First-principles data

Crystal  Symmetry  Case  Functional  Remark  Result  measured
Cs$_2$RbTlCl$_4$  I4/mmm  -  DFT (r2SCAN)  -  cell volume per atom 39.0 Å³ per atom  -
BaIrGe  P4/nmm  under biaxial strain of -1.5% in the (001) plane  HLE17  -  density of states within about 0.2 eV of the Fermi energy 0.786 states/eV per atom  -
HfSn2S4Se2  P-3m1  -  DFT (LDA)  -  CBM effective mass 0.42 m₀  -
Cu2CdSnS2Te2  Fmm2  at 1 GPa  v2-sregTM  -  density of states within about 0.2 eV of the Fermi energy 0.041 states/eV per atom  -
K$_4$ZnSb$_2$  R$\bar{3}$m  +2% biaxial strain in (10$\bar{1}$0), no Poisson relaxation  hybrid DFT (HSE06)  -  calculated VBM–CBM gap 1.35 eV  -
Ca2RhNiZn  Imm2  -  DFT (r2SCAN)  -  calculated VBM–CBM gap 0.00 eV  -
YCuIn  C2/m  -  MACE-MPA-0 (machine-learned potential)  -  ΔE$_f$ -0.39 eV/atom  -
ScGeSe$_3$  Cmc2$_1$  under biaxial strain of -0.5% in the (010) plane  r²SCAN+rVV10  -  cell volume per atom 23.8 Å³ per atom  -
Pt$_2$AgIn  P4/mmm  -  DFT (LDA)  -  density of states within about 0.2 eV of the Fermi energy 0.225 states/eV per atom; mean Fermi velocity ⟨v$_F$⟩ 5.993 10⁵ m/s; G$_{VRH}$ 70.06 GPa; Hill-averaged Young's modulus 188.8 GPa; C11 274.9 GPa; C12 152.4 GPa  -
Ga$_2$SeTe$_2$  Imm2  -  HISS  -  calculated VBM–CBM gap 2.28 eV  Ga2SeTe2 (defect zincblende, vacancies without long-range order, F-43m): band gap = 1.27 eV (optical transmission and reflectance)
Sr$_2$CuIn$_3$  Cm  -  PET-OMat-S (machine-learned potential)  -  bulk modulus K 38 GPa  -
Ti$_4$CdC$_2$P  P$\bar{6}$m2  -  DFT-PBEsol  -  density of states within about 0.2 eV of the Fermi energy 0.645 states/eV per atom; G$_{VRH}$ 76.87 GPa; Hill-averaged Young's modulus 196.6 GPa; C11 267.6 GPa; C12 95.99 GPa; C13 86.55 GPa  -
ZrIn2Al  I-4m2  -  DFT (r2SCAN)  -  density of states within about 0.2 eV of the Fermi energy 0.336 states/eV per atom; mean Fermi velocity ⟨v$_F$⟩ 6.565 10⁵ m/s  -
PF$_5$  P6$_3$/mmc  external pressure of 0.5 GPa  HSE06+D3  -  lattice parameter a 5.474 Å; lattice parameter c 6.067 Å; crystallographic density D$_x$ 2.656 g/cm³; mean NN distance 1.551 Å; shortest F–neighbor distance in the first coordination shell 1.533 Å; distance from F to its farthest first-shell neighbor 1.587 Å  PF5 (hexagonal, P63/mmc) at ambient pressure: a = 5.563, c = 6.176 Å (frozen solid)
La2Y2GePTe2  P2/m  -  DFT (r2SCAN)  -  ΔE$_f$ -1.65 eV/atom  -
Ca$_2$BiBr  R$\bar{3}$m  -  optB88-vdW  -  ΔE$_f$ -1.50 eV/atom  -
Ca$_2$Rh$_3$Ni  R$\bar{3}$m  -  r²SCAN+rVV10  -  ΔE$_f$ -0.38 eV/atom  -
HgCN$_2$  P2$_1$/c  ε = +2.4% along [001], all other strain components zero  rVV10  -  lowest zone-center optical phonon frequency (negative if imaginary) 32.34 cm⁻¹  -
Lu3Zr  Pm-3m  on the lattice of Sc3Zr  DFT-PBEsol  -  lowest zone-center optical phonon frequency (negative if imaginary) 114.3 cm⁻¹; electron-phonon mass enhancement parameter λ 0.584; electronic mean free path ℓ at 300 K 3.483 nm  -
AgICl$_6$  Fm$\bar{3}$m  -  DFT (LDA)  -  lowest zone-center optical phonon frequency (negative if imaginary) -52.68 cm⁻¹  -
Sn$_3$Si$_2$Ge  Imm2  -1.5% biaxial strain in (001), no Poisson relaxation  hybrid DFT (HSE06)  without LO-TO splitting  ω$_{max}$(Γ) 406 cm⁻¹  -
Y$_2$AsTe  R$\bar{3}$m  using the Y$_2$PTe cell parameters  DFT-PBEsol  -  electrical resistivity at 300 K 19.2 μΩ cm  -
SrPbTi$_2$O$_6$  Pmm2  -  DFT-PBEsol  doubtful  CBM effective mass 0.67 m₀  -
Sn$_3$ZnO$_4$  Pm  -  DFT-PBEsol  -  cell volume per atom 18.7 Å³ per atom  -
ZrNbVW  F$\bar{4}$3m  -  hybrid DFT (HSE06)  -  ΔE$_f$ 0.18 eV/atom  -
Hf$_2$PtSe$_2$S$_2$Te$_2$  Cm  -  r²SCAN+D3(BJ)  -  crystallographic density D$_x$ 7.662 g/cm³; mean NN distance 2.552 Å; lattice parameter a 18.90 Å; length of lattice vector b 3.769 Å; lattice parameter c 6.272 Å; lattice parameter β (conventional cell) 92.96 deg  -
Sr$_3$PbSe$_4$  Pmmm  -  GAM  -  calculated VBM–CBM gap 2.06 eV  -
CoGe2  Pnnm  -  DFT (r2SCAN)  -  cell volume per atom 15.0 Å³ per atom  -
PdAl  P2$_1$3  under biaxial strain of -1% in the (001) plane  DFT-PBEsol  -  cell volume per atom 14.1 Å³ per atom  -
Cu2CdPbSTe3  Cm  -  HISS  -  cell volume per atom 28.3 Å³ per atom  -
SrMg$_3$La$_2$  P4/mmm  -  MACE-MPA-0 (machine-learned potential)  -  cell volume per atom 32.7 Å³ per atom  -
Ga$_4$SnSb$_2$Te  I$\bar{4}$2m  -  DFT (r2SCAN)  -  hole effective mass (harmonic mean over directions) 0.073 m₀  -